First-principles data

r2SCAN+rVV10 run on Al2SeS in P-6m2, no. 187, ε_biax = -2.25% in the (0001) plane finished: V/N = 23 Å3/atom
AM05 run on CdCu3O4 in P3m1 finished: V/N = 12 Å3/atom
DFT-PBEsol run on Cu5In3O4 in C2, no. 5 finished: V/N = 16 Å3/atom
DFT-PBE run on BiGe2SbS5, atomically thin sheet, constrained to the InGe2SbS5 lattice finished: computed lowest direct band-gap energy E_dir = 0.830 eV
DFT-PBEsol run on Ag2Y in I4/mmm, no. 139 finished: formation energy = -0.4 eV atom⁻¹ [measured: formation enthalpy -79.8 kJ/mol (high-temperature direct synthesis calorimetry)]
SevenNet-0 (machine-learned potential) run on AlZnFeCr in P4mm, no. 99 finished: bulk modulus K = 114 GPa
DFT-r2SCAN run on B2 NiAl in Pm-3m, at 8 GPa finished: density of states within about 0.2 eV of the Fermi energy = 0.381 states/eV per atom, mean Fermi velocity ⟨v_F⟩ = 7.800 10⁵ m/s, temperature of fusion (T_fus) = 2395 K [measured: NiAl (Pm-3m) at ambient pressure: melting point 1955 K (differential thermal analysis)]
DFT-r2SCAN run on PtLiF6 in R-3, no. 148 finished: V/N = 11 Å3/atom
DFT-PBE run on TaV2MoSe6 in R3 (remark: doubtful: the smearing may have much effect on the result) finished: total magnetic moment per atom = 0.3 μB per atom
DFT-PBEsol run on RuIr3Si8 in C2/m finished: V/N = 15 Å3/atom
DFT (LDA) run on AlYO3 in R-3c, no. 167 finished: V/N = 10 Å3/atom [measured: AlYO3 (P63/mmc): volume 12.34 Å³/atom (diffraction)]
DFT-PBEsol run on Ti2PbBaO6 in Amm2, no. 38, ε_biax = -0.75% in the (001) plane finished: unit-cell edge length a = 7.791 angstrom, length of lattice vector b = 5.593 angstrom, unit cell dimension c = 5.720 angstrom, volumetric mass density = 7.146 g/cc, mean nearest-neighbour (NN) spacing = 2.027 angstrom, distance from titanium to the closest atom in its first coordination shell = 1.855 angstrom
DFT-PBEsol run on L10 FePd in P4/mmm, at 10 GPa finished: lowest zone-centre optic mode frequency (negative when imaginary) = 192.1 cm^-1
DFT-PBE run on R-Nb2O5, [100] axis strained uniaxially by -1% finished: hole effective mass (harmonic mean over directions) = 1.948 m_0
DFT-HSE06 run on MoWO6, atomically thin sheet (remark: doubtful) finished: ionisation energy = 9.8 eV
DFT-r2SCAN run on brannerite-type ZnV2O6 in C2/m, -2.4% uniaxial strain along [010] finished: d_max from V to its first coordination shell = 1.824 angstrom
DFT-PBEsol run on Ru4HfCaGe4 in C2/m, no. 12 (remark: doubtful: it includes the strain energy of another functional's geometry) finished: formation energy = -0.4 eV atom⁻¹
GLLB-SC run on Zn2CdMgS4 in P3m1, no. 156, [0001] axis strained uniaxially by -1% finished: electron band mass = 0.21 m_0
PET-OMat-S (machine-learned potential) run on ZnHgS2 in P3m1, no. 156 finished: bulk modulus K = 58 GPa
DFT-r2SCAN run on CuBrCl, atomically thin sheet finished: total magnetic moment per atom = 0.3 μB per atom
DFT-PBEsol run on Gd2SeP in R-3m finished: volumetric mass density = 7.573 g/cc, mean nearest-neighbour (NN) spacing = 2.824 angstrom, unit-cell edge length a = 4.019 angstrom, unit cell dimension c = 19.96 angstrom, average nearest-neighbor distance at the 6-coordinate P site = 2.792 angstrom
LAK run on Hf2CN in R-3m, no. 166, +1% equibiaxial strain in (0001), other strain components zero finished: density of states within about 0.2 eV of the Fermi energy = 0.205 states/eV per atom, mean Fermi velocity ⟨v_F⟩ = 9.635 10⁵ m/s
DFT-PBEsol run on PtPdTe2 in P-3m1, no. 164, external pressure of 1 GPa finished: V/N = 21 Å3/atom
DFT-PBE run on PbZn4MnLa2 in Cmcm, no. 63 finished: V/N = 22 Å3/atom